When langasite-type Sr3Fe3Si2SbO14 (spins up-up-down) is calculated with PBEsol+SOC, the largest local magnetic moment (spin contribution) is 3.904 Bohr magnetons, the maximum on-site orbital magnetic moment (absolute value) is 0.017 Bohr magnetons and the energy difference E − E(ferromagnetic start) is -50.39 meV per Fe atom. Measurements on Sr3Fe3Si2SbO14 (P321) find an ordered moment of 4.31 μB (for Fe, 1.8 K, neutron powder diffraction).

When AcCuTeO6 [P312, #149] is calculated with DFT-PBEsol, the largest local magnetic moment (spin contribution) is 0.882 Bohr magnetons.

We ran r2SCANh on CsInVCl6 [P312, #149] (spins parallel) and found that its largest local magnetic moment (spin contribution) is 2.604 Bohr magnetons.

We ran DFT-r2SCAN on MnNb2O6 [P42/mnm] and found that its largest local magnetic moment (spin contribution) is 4.246 Bohr magnetons.

We ran DFT (LDA) on W2Fe3Si [P63/mmc, #194] (spins parallel) and found that its largest local magnetic moment (spin contribution) is 1.195 Bohr magnetons.

We ran vdW-DF-C09 on Co2CrGaO6 [R3] and found that its largest local magnetic moment (spin contribution) is 2.440 Bohr magnetons.

When SrMg2NiF8 [P2/m, #10] (spins up-up-down) is calculated with DFT-HSE06, the largest local magnetic moment (spin contribution) is 1.767 Bohr magnetons and the magnetic energy difference E − E(FM start) is -0.178 meV per Ni atom.

We ran DFT-r2SCAN on CdMnSe2 [Cm, #8] and found that its largest local magnetic moment (spin contribution) is 4.386 Bohr magnetons.

We ran r2SCAN+SOC on Rb2LiHoF6 [Fm-3m, #225] and found that its largest local magnetic moment (spin contribution) is 3.817 Bohr magnetons and its maximum on-site orbital magnetic moment (absolute value) is 0.953 Bohr magnetons.

When RbLi2CrO4 [I-42m, #121] (spins ferromagnetic) is calculated with LDA+U, the largest local magnetic moment (spin contribution) is 1.016 Bohr magnetons.

When ZrVI6 [P-31m] is calculated with r2SCAN+rVV10, the largest local magnetic moment (spin contribution) is 2.518 Bohr magnetons.

When FeGaO3 [P63/mmc] (spins up-down-up-down) is calculated with DFT-PBEsol, the largest local magnetic moment (spin contribution) is 4.055 Bohr magnetons and the energy difference E − E(ferromagnetic start) is -6.382 meV per Fe atom. In the lab, FeGaO3 (Pc2_1n, Pna21) shows an ordered moment of 4.5 μB (for Fe, Fe2 site).

When K2LiTiCl6 [P-3m1] is calculated with DFT-HSE06, the largest local magnetic moment (spin contribution) is 0.863 Bohr magnetons.

We ran DFT-PBEsol on Ba2PrRuO6 [P4/mmm] (+3% uniaxial strain along [100]) and found that its largest local magnetic moment (spin contribution) is 1.146 Bohr magnetons. When unstrained Ba2PrRuO6 (P21/c) is measured, the ordered moment is 2.2 μB (for Pr, give or take 0.1, at 7 K, by neutron diffraction).

We ran DFT-PBEsol on MnNiV2O7 [C2, #5] (-4.5% uniaxial strain along [001], other dimensions held) (remark: not the ground state) and found that its largest local magnetic moment (spin contribution) is 3.729 Bohr magnetons, its E(ε) − E(0) is 15.48 meV atom⁻¹ and its axial stress under uniaxial loading (tensile positive) is -9.503 GPa.

When KRuF6 (potassium hexafluororuthenate(V)) [R-3, #148] is calculated with r2SCAN+SOC, the largest local magnetic moment (spin contribution) is 2.177 Bohr magnetons and the maximum on-site orbital magnetic moment (absolute value) is 0.029 Bohr magnetons.